{"formula": "MoCo2Ti", "sg": "I4/mmm", "case": "at 2.5 GPa", "xc": "r²SCAN", "lattice constant a [Å]": 3.784, "lattice constant c [Å]": 7.026, "density [g/cm³]": 8.639, "mean distance to the nearest neighbour [Å]": 2.582, "shortest distance from Co to its first shell of neighbours [Å]": 2.582, "longest distance from Co to its first shell of neighbours [Å]": 2.676}
{"formula": "In2ZrCl6", "sg": "#162", "case": "pressure: 1.5 GPa", "xc": "r²SCAN+rVV10", "lattice constant a [Å]": 7.371, "lattice constant c [Å]": 5.501, "density [g/cm³]": 3.423, "mean distance to the nearest neighbour [Å]": 2.598, "shortest distance from Zr to its first shell of neighbours [Å]": 2.474, "longest distance from Zr to its first shell of neighbours [Å]": 2.474}
{"formula": "SrMnIn3", "sg": "#221", "xc": "r²SCAN", "lattice constant a [Å]": 5.151, "density [g/cm³]": 5.916, "mean distance to the nearest neighbour [Å]": 2.789, "shortest distance from Sr to its first shell of neighbours [Å]": 3.643, "longest distance from Sr to its first shell of neighbours [Å]": 3.643}
{"formula": "Co2FeAl", "sg": "Fm-3m", "expt.": "a = 5.74 Å", "xc": "PBEsol", "lattice constant a [Å]": 5.642, "density [g/cm³]": 7.422, "mean distance to the nearest neighbour [Å]": 2.443}
{"formula": "BaSrTi2O6", "sg": "P4mm", "xc": "PBEsol", "lattice constant a [Å]": 3.928, "lattice constant c [Å]": 7.926, "density [g/cm³]": 5.656, "mean distance to the nearest neighbour [Å]": 2.083}
{"formula": "MgIn2SiN4", "sg": "#121", "case": "+0.8% (001) biaxial strain", "xc": "HSE06", "lattice constant a [Å]": 4.820, "lattice constant c [Å]": 8.905, "density [g/cm³]": 5.427, "mean distance to the nearest neighbour [Å]": 1.905, "shortest distance from Si to its first shell of neighbours [Å]": 1.764, "longest distance from Si to its first shell of neighbours [Å]": 1.764}
{"formula": "Cd5BeS3Te3", "sg": "Cm", "xc": "r²SCAN", "lattice constant a [Å]": 16.08, "lattice constant b [Å]": 4.301, "lattice constant c [Å]": 9.956, "density [g/cm³]": 5.244, "mean distance to the nearest neighbour [Å]": 2.496, "β of the conventional cell [°]": 105.0}
{"formula": "SiHCl3", "sg": "#173", "case": "pressure: 2 GPa", "xc": "HSE06+D3", "lattice constant a [Å]": 6.683, "lattice constant c [Å]": 5.727, "density [g/cm³]": 2.031, "mean distance to the nearest neighbour [Å]": 1.796, "mean distance from the Cl site to its first shell of neighbours [Å]": 2.021}
{"formula": "TiMo5Ge2", "sg": "#115", "case": "pressure: 8 GPa", "xc": "r²SCAN", "lattice constant a [Å]": 4.911, "lattice constant c [Å]": 4.841, "density [g/cm³]": 9.568, "mean distance to the nearest neighbour [Å]": 2.504, "shortest distance from Mo to its first shell of neighbours [Å]": 2.421, "longest distance from Mo to its first shell of neighbours [Å]": 3.008}
{"formula": "SiGe", "sg": "P-4m2", "xc": "HSE06", "lattice constant a [Å]": 3.924, "lattice constant c [Å]": 11.08, "density [g/cm³]": 3.921, "mean distance to the nearest neighbour [Å]": 2.389, "shortest distance from Ge to its first shell of neighbours [Å]": 2.401, "longest distance from Ge to its first shell of neighbours [Å]": 2.435}
{"formula": "Rb2Al2Se3S", "sg": "#1", "case": "pressure: 3 GPa", "xc": "HSE06", "lattice constant a [Å]": 5.831, "lattice constant b [Å]": 6.764, "lattice constant c [Å]": 6.794, "density [g/cm³]": 3.730, "mean distance to the nearest neighbour [Å]": 2.578, "shortest distance from Al to its first shell of neighbours [Å]": 2.233}
{"formula": "Pb4GeS5", "sg": "#79", "xc": "r²SCAN", "lattice constant a [Å]": 9.292, "lattice constant c [Å]": 5.950, "density [g/cm³]": 6.863, "mean distance to the nearest neighbour [Å]": 2.778, "shortest distance from Pb to its first shell of neighbours [Å]": 2.924, "longest distance from Pb to its first shell of neighbours [Å]": 3.059}
{"formula": "AgSnGe2Te4", "sg": "#10", "case": "uniaxial strain ∥ [010]: +1.5%", "xc": "r²SCAN", "lattice constant a [Å]": 7.326, "lattice constant b [Å]": 4.302, "lattice constant c [Å]": 7.362, "density [g/cm³]": 6.700, "mean distance to the nearest neighbour [Å]": 2.974, "shortest distance from Te to its first shell of neighbours [Å]": 2.939}
{"formula": "KNaZn3O4", "sg": "#8", "case": "+1.5% (001) biaxial strain", "xc": "r²SCAN", "lattice constant a [Å]": 12.00, "lattice constant b [Å]": 3.421, "lattice constant c [Å]": 8.341, "density [g/cm³]": 4.385, "mean distance to the nearest neighbour [Å]": 2.057, "shortest distance from Zn to its first shell of neighbours [Å]": 1.907}
{"formula": "Ba4Mg4AlGa3", "sg": "#107", "xc": "r²SCAN", "lattice constant a [Å]": 6.849, "lattice constant c [Å]": 15.81, "density [g/cm³]": 3.953, "mean distance to the nearest neighbour [Å]": 3.106, "shortest distance from Mg to its first shell of neighbours [Å]": 2.858, "longest distance from Mg to its first shell of neighbours [Å]": 2.905}
{"formula": "BaAl2SnO6", "sg": "#123", "xc": "r²SCAN", "lattice constant a [Å]": 3.801, "lattice constant c [Å]": 7.379, "density [g/cm³]": 6.323, "mean distance to the nearest neighbour [Å]": 2.005}
{"formula": "Ni5AlSe2", "sg": "I4/mmm", "case": "+0.75% biaxial strain in the (001) plane", "xc": "r²SCAN+D3(BJ)", "lattice constant a [Å]": 3.564, "lattice constant c [Å]": 17.98, "density [g/cm³]": 6.954, "mean distance to the nearest neighbour [Å]": 2.349, "shortest distance from Al to its first shell of neighbours [Å]": 2.488, "longest distance from Al to its first shell of neighbours [Å]": 2.520}
{"formula": "Ti6MoFe", "sg": "#139", "case": "uniaxial strain ∥ [001]: +0.75%", "xc": "r²SCAN", "lattice constant a [Å]": 4.348, "lattice constant c [Å]": 13.43, "density [g/cm³]": 5.742, "mean distance to the nearest neighbour [Å]": 2.685, "shortest distance from Mo to its first shell of neighbours [Å]": 2.621, "longest distance from Mo to its first shell of neighbours [Å]": 2.621}
{"formula": "Ta5W4Mo", "sg": "P4/mmm", "case": "+1.5% uniaxial strain along [110]", "xc": "r²SCAN", "lattice constant a [Å]": 3.235, "lattice constant c [Å]": 16.07, "density [g/cm³]": 17.14, "mean distance to the nearest neighbour [Å]": 2.772, "shortest distance from W to its first shell of neighbours [Å]": 2.773, "longest distance from W to its first shell of neighbours [Å]": 2.822}
{"formula": "Ti3PtSi4", "sg": "#6", "case": "uniaxial strain ∥ [001]: -1.5%", "xc": "r²SCAN", "lattice constant a [Å]": 4.944, "lattice constant b [Å]": 3.732, "lattice constant c [Å]": 6.363, "density [g/cm³]": 6.383, "mean distance to the nearest neighbour [Å]": 2.470, "shortest distance from Si to its first shell of neighbours [Å]": 2.424}
{"formula": "CsCrTe2", "sg": "R3m", "case": "+1% biaxial strain in the (0001) plane", "xc": "PBEsol", "lattice constant a [Å]": 4.167, "lattice constant c [Å]": 25.14, "density [g/cm³]": 5.799, "mean distance to the nearest neighbour [Å]": 2.995, "shortest distance from Te to its first shell of neighbours [Å]": 2.762, "longest distance from Te to its first shell of neighbours [Å]": 2.770}
{"formula": "InGaO3", "sg": "#169", "case": "uniaxial strain ∥ [0001]: -3%", "xc": "HSE06", "lattice constant a [Å]": 6.115, "lattice constant c [Å]": 14.76, "density [g/cm³]": 4.848, "mean distance to the nearest neighbour [Å]": 1.880, "shortest distance from O to its first shell of neighbours [Å]": 1.818, "longest distance from O to its first shell of neighbours [Å]": 1.887}
{"formula": "MgMnSi", "sg": "#129", "xc": "PBEsol", "lattice constant a [Å]": 3.785, "lattice constant c [Å]": 6.326, "density [g/cm³]": 3.933, "mean distance to the nearest neighbour [Å]": 2.499, "shortest distance from Si to its first shell of neighbours [Å]": 2.364, "longest distance from Si to its first shell of neighbours [Å]": 2.364}
{"formula": "Ag4Sn", "sg": "R-3m", "expt.": "Ag4Sn (Mg type (hP2), P63/mmc): density 10 g/cm³", "xc": "PBEsol", "lattice constant a [Å]": 3.016, "lattice constant c [Å]": 34.96, "density [g/cm³]": 9.950, "mean distance to the nearest neighbour [Å]": 2.875}